compound; symmetry; system; method; remark; cell volume per atom [Å³ per atom]; measured
Mn2RuIn; No. 216; -; SOGGA; -; 14.3; -
Y2CoMnCSi2; No. 8; -; SevenNet-0 (machine-learned potential); -; 15.9; -
W4AuGeC2; No. 187; -; rMS-RPBEl; -; 13.6; -
Sc2AsSb; No. 123; -; SevenNet-l3i5 (machine-learned potential); -; 23.1; -
AlBiTe; No. 36; -; DFT (PBEsol); -; 32.1; -
TaIrSi; No. 62; -; r2SCAN+SOC; -; 14.6; volume 14.64 Å³/atom (diffraction)
Cs3NaAu2Sb2; No. 6; -; r2SCAN meta-GGA; -; 39.2; -
Fe3Pt2Pd3; No. 115; (001)-plane biaxial strain: +4.5%; MACE-MPA-0 (machine-learned potential); -; 14.9; -
Co7Ni2Cu; No. 156; -; DFT (PBEsol); -; 10.4; -
Ca5In; No. 12; -; PET-OMat-S (machine-learned potential); -; 37.7; -
Hf3Zr2RuN6; P3m1; -; SOGGA11; -; 11.6; -
Ni7Pd9; No. 139; -; DFT (PBEsol); doubtful; 12.9; -
Xe; No. 229; -; PBEsol+D3(BJ); -; 55.8; -
TiMo2NbTe8; Pmm2; -; r2SCAN+rVV10; -; 26.4; -
LaYScAlO6; No. 146; -1.5% axial strain in the [11-20] direction; r2SCAN+rVV10; -; 12.2; -
Mg2CuAlTe4; No. 121; -; vdW-DF; -; 32.6; -
B7N2P3As2; No. 160; -; GFN1-xTB (tight binding); -; 10.6; -
InAlSe2; No. 122; -; HSE06 hybrid DFT; -; 28.1; -
Ta2Ni3PdAu2; Ibam; Ibam order with 50% unlike pairs; EAM (force field); -; 14.8; -
LaIn2BiSe4; No. 10; -; r2SCAN meta-GGA; -; 30.6; -
LaLu5IrSe2; No. 38; -; r2SCAN meta-GGA; -; 24.1; -
Sc2Ni4AlSi3; No. 115; -; PET-MAD-S 1.6 (machine-learned potential); -; 13.9; -
MgZn7O8; No. 8; -; r2SCAN meta-GGA; -; 11.9; -
In2Ga5As5Sb2; No. 160; -; DFT (PBEsol); -; 25.9; -
Rb2LiNF6; No. 225; -; DFT (PBEsol); -; 12.9; -
RaAgSF; No. 129; -; PET-MAD-S 1.6 (machine-learned potential); -; 23.1; -
Sc9Al3N2; No. 164; under 4 GPa; TM; -; 17.7; -
SrZrSO6; P312; -; HSE06 hybrid DFT; -; 13.0; -
Cu4Ag2Al9; No. 12; +0.75% axial strain in the [010] direction; r2SCAN meta-GGA; -; 14.7; -
ZrNiGe4; No. 123; (001)-plane biaxial strain: -2%; r2SCAN meta-GGA; -; 17.3; -
YLuN2; No. 164; (0001)-plane biaxial strain: +2.4%; WC; -; 14.3; -
Ti3Co2Au3; No. 189; -; DFT (PBEsol); -; 14.6; -